Computed values

chromium oxybromide [Pmmn] by r²SCAN+U+rVV10 → closest approach in energy of the top valence band to the next lower band around the VBM 0.39 eV, effective hole mass mh* along the direction of smallest mass 0.50 m_0, effective hole mass mh* along the direction of largest mass 3.63 m_0, vertical energy spacing from the valence band edge to the next band below 0.62 eV
GaCrO3 [R3c] by r²SCAN+U → closest approach in energy of the top valence band to the next lower band around the VBM 0.05 eV, effective hole mass mh* along the direction of smallest mass 1.73 m_0, effective hole mass mh* along the direction of largest mass 4.81 m_0, vertical energy spacing from the valence band edge to the next band below 0.27 eV
YBi2O4I [P4/mmm] by r²SCAN+D4 → closest approach in energy of the top valence band to the next lower band around the VBM 0.10 eV, effective hole mass mh* along the direction of smallest mass 0.55 m_0, effective hole mass mh* along the direction of largest mass 24.31 m_0, vertical energy spacing from the valence band edge to the next band below 0.55 eV
Li3MnBr5 [P1] by r²SCAN+U → closest approach in energy of the top valence band to the next lower band around the VBM 0.00 eV, effective hole mass mh* along the direction of smallest mass 1.45 m_0, effective hole mass mh* along the direction of largest mass 6.79 m_0, vertical energy spacing from the valence band edge to the next band below 0.03 eV
NbSBr2 [C2] by r²SCAN+D4 → closest approach in energy of the top valence band to the next lower band around the VBM 0.58 eV, effective hole mass mh* along the direction of smallest mass 18.39 m_0, vertical energy spacing from the valence band edge to the next band below 0.93 eV, abs(Ec↑ − Ec↓) 0.00 eV, abs(Ev↑ − Ev↓) 0.00 eV, average in-plane electron effective mass 1.48 m_0
ThGeTe4 [Cmc21] by r²SCAN+D4 → closest approach in energy of the top valence band to the next lower band around the VBM 0.16 eV, effective hole mass mh* along the direction of smallest mass 1.09 m_0, effective hole mass mh* along the direction of largest mass 1.39 m_0, vertical energy spacing from the valence band edge to the next band below 0.25 eV, in-plane m*e,max/m*e,min 1.7, electron mass mn* along the lightest direction parallel to the layers 0.29 m_0
La2FeRhO6 [R-3] by r²SCAN+U → closest approach in energy of the top valence band to the next lower band around the VBM 0.07 eV, effective hole mass mh* along the direction of smallest mass 2.35 m_0, effective hole mass mh* along the direction of largest mass 2.73 m_0, vertical energy spacing from the valence band edge to the next band below 0.18 eV
LiAuI4 [P21/c] by r²SCAN+D4 → closest approach in energy of the top valence band to the next lower band around the VBM 0.00 eV, effective hole mass mh* along the direction of smallest mass 1.26 m_0, effective hole mass mh* along the direction of largest mass 4.68 m_0, vertical energy spacing from the valence band edge to the next band below 0.13 eV, limited conduction-band density-of-states mass 1.02 m_0
2H-tungsten sulfoselenide by r²SCAN+D4 → closest approach in energy of the top valence band to the next lower band around the VBM 0.46 eV, effective hole mass mh* along the direction of smallest mass 0.70 m_0, effective hole mass mh* along the direction of largest mass 0.88 m_0, vertical energy spacing from the valence band edge to the next band below 0.90 eV, average in-plane mh* 0.70 m_0
CdI2-type zirconium diselenide by r²SCAN+D4 → closest approach in energy of the top valence band to the next lower band around the VBM 0.00 eV, effective hole mass mh* along the direction of smallest mass 0.30 m_0, effective hole mass mh* along the direction of largest mass 0.98 m_0, vertical energy spacing from the valence band edge to the next band below 0.22 eV, average in-plane electron effective mass 0.44 m_0
tungsten diselenide [P-6m2] by r²SCAN+D4 → closest approach in energy of the top valence band to the next lower band around the VBM 1.32 eV, effective hole mass mh* along the direction of smallest mass 0.91 m_0, effective hole mass mh* along the direction of largest mass 1.03 m_0, vertical energy spacing from the valence band edge to the next band below 1.44 eV, average in-plane mh* 1.03 m_0 [observed: WSe2 (1H monolayer, P63/mmc): hole mass 0.4 m_e (monolayer, doped, scanning SET compressibility)]
LiCH3S [P21/m] by r²SCAN+D4 → closest approach in energy of the top valence band to the next lower band around the VBM 0.00 eV, effective hole mass mh* along the direction of smallest mass 1.09 m_0, effective hole mass mh* along the direction of largest mass 5.41 m_0, vertical energy spacing from the valence band edge to the next band below 0.09 eV, in-plane hole effective mass anisotropy (max/min) 2.9, lightest in-plane hole effective mass 1.09 m_0